First-principles data

At the HSE level, Ti7Al (P4/mmm) shows a ΔEf of -0.1 eV per atom.
According to HISS+SOC, ZrPt₂SSe₅ (P3m1) (ε_[0001] = +0.75%, uniaxial) (remark: doubtful) has a theoretical smallest direct gap of 1.226 eV.
According to GGA-PBEsol, SrTiF₅ (C2/c) (P = 1.5 GPa) has a volume of 16 A^3/atom.
At the r²SCAN level, ScCu₂NiB (P4/mmm) shows a ΔEf of -0.2 eV per atom.
According to r²SCAN+D3(BJ), tetradymite-type Bi₂Se₂Te (P = 6 GPa) (remark: without LO-TO splitting) has a highest phonon wavenumber at q = 0 (without LO–TO splitting) of 190 1/cm. In experiments on Bi2Se2Te (rhombohedral tetradymite-type, R-3m) at ambient pressure, the highest zone-centre phonon is 159 cm⁻¹ (300 K, polarised micro-Raman).
According to r²SCAN, LaInAlGe₂ (P3m1) has a min. optical phonon freq. at Γ (imag. as negative) of 79.56 1/cm.
According to HSE, Cs₂KBr₃ (P3̄m1) has a theoretical bandgap energy of 5.4 eV.
At the HSE level, CaZnF₄ (I4₁/a) (remark: doubtful: it includes the strain energy of another functional's geometry) shows a ΔEf of -3.3 eV per atom.
At the r²SCAN level, SnSiC (P-3m1) shows a min. optical phonon freq. at Γ (imag. as negative) of 76.71 1/cm.
At the r²SCAN+D4 level, Ba3MgO4 (Pmmm) (remark: doubtful) shows a CBM effective mass of 0.62 m0.
According to r²SCAN, CsCl-type cobalt monosilicide (Pm3̄m) (under biaxial strain of -2.25% in the (001) plane, other dimensions fixed) has a min. optical phonon freq. at Γ (imag. as negative) of 321.8 1/cm.
At the GW (G₀W₀@PBE) level, Ga5B3P8 (R3m) shows a theoretical bandgap energy of 1.4 eV.
According to GGA-PBEsol, YSc₂Pd₃ (P4/mmm) has a min. optical phonon freq. at Γ (imag. as negative) of 66.44 1/cm, a phonon-limited basal-plane resistivity at 300 K of 13.44 μΩ cm, a phonon resistivity ρph parallel to c at T = 300 K of 16.70 μΩ cm, a dimensionless electron–phonon coupling λel-ph of 0.385 and an electron mean free path at 300 K of 6.480 nm.
At the r²SCAN-L level, Sc₃Al₂N₅ (R3̄m) ((0001)-plane biaxial strain: +3%) shows a volume of 11 A^3/atom.
At the SCAN+rVV10 level, MoO₂F₂ (molybdenum difluoride dioxide) (Pmc2₁) shows a theoretical bandgap energy of 3.0 eV.
At the HSE level, MgCd₄Te₅ (I4̄m2) ((001)-plane biaxial strain: -2%) shows a theoretical bandgap energy of 1.8 eV.
At the PBEsol+DMFT level, NiSiO₃ (nickel metasilicate) (R3̄) (ε_[0001] = -0.75%, uniaxial) shows a maximum dynamically screened moment of a d shell in the paramagnetic state of 1.883 μB and a largest instantaneous d-electron local moment of 1.913 μB.
At the HSE level, CdHg4SeTe4 (R3m) (+4.5% biaxial strain in the (11-20) plane) shows an energy difference ΔE with respect to the unstrained lattice of 29.21 meV per atom and an average in-plane stress (σxx + σyy)/2 (tensile > 0) of 2.762 GPa.
According to GGA-PBEsol, TaSiP (P4/nmm) has a bulk modulus K of 190 GPa.
According to r²SCAN+D3(BJ), SrLaSi₂ (Cmcm) has a ΔEf of -0.7 eV per atom.
At the HSE06+D3(BJ) level, Zn₄TeSeCl₄ (C2/m) (remark: doubtful: it relaxed to a cell whose proportions differ from the given one's by over 8%) shows an enthalpy of mixing ΔH_mix from the P3̄m1 end members Zn₂SeCl₂ and Zn₂TeCl₂ of 12.87 meV per atom.
According to rVV10, TaWTi₂S₈ (P3m1) has a volume of 20 A^3/atom.
According to r²SCAN+rVV10, V₂Fe (Fmmm) (remark: doubtful) has a DOS within ~0.2 eV of EF of 0.834 states/eV per atom, a ⟨vF⟩ of 3.867 10⁵ m/s, a spin polarization near the Fermi level of 38.13 % and a maximum spin magnetic moment on a single atom of 2.208 μB.
At the MS1 level, LaNiSi (I4₁md) shows a DOS within ~0.2 eV of EF of 0.746 states/eV per atom.
At the GGA-PBEsol level, NaCaLaBr6 (P3) (-2.25% biaxial strain in the (11-20) plane) shows a theoretical smallest direct gap of 3.244 eV.
At the MS-B86bl level, NbAu (P4/nmm) shows a theoretical bandgap energy of 0.0 eV.
At the GGA-PBEsol level, Nb2GaC MAX phase (P63/mmc) (-1.5% biaxial strain in the (0001) plane) shows a DOS within ~0.2 eV of EF of 0.414 states/eV per atom, an energy difference ΔE with respect to the unstrained lattice of 6.007 meV per atom and an average in-plane stress (σxx + σyy)/2 (tensile > 0) of -4.603 GPa.
According to r²SCAN, Ti₃Ge (Pm3̄m) has a DOS within ~0.2 eV of EF of 1.030 states/eV per atom, a Drude plasma energy ħω_p averaged over directions of 3.477 eV and a (ρλ)_avg over directions of 13.52 10⁻¹⁶ Ω m².
At the HSE level, MgCuZnCdSe₄ (I4̄) (P = 6 GPa) (remark: doubtful: it relaxed to a cell whose proportions differ from the given one's by over 8%) shows a theoretical bandgap energy of 0.0 eV.
According to PET-OMat-S (machine-learned potential), ScAgGaSn (Pmmm) has a min. optical phonon freq. at Γ (imag. as negative) of 62.77 1/cm.
At the r²SCAN level, NaHS (sodium bisulfide) (I4/m) ((001)-plane biaxial strain: +2.4%) shows a strain perpendicular to the (001) plane of -0.253 %.
At the r²SCAN level, half-Heusler TiPtGe (F4̄3m) ((001)-plane biaxial strain: +0.8%) shows an energy difference ΔE with respect to the unstrained lattice of 1.289 meV per atom and an average in-plane stress (σxx + σyy)/2 (tensile > 0) of 1.573 GPa.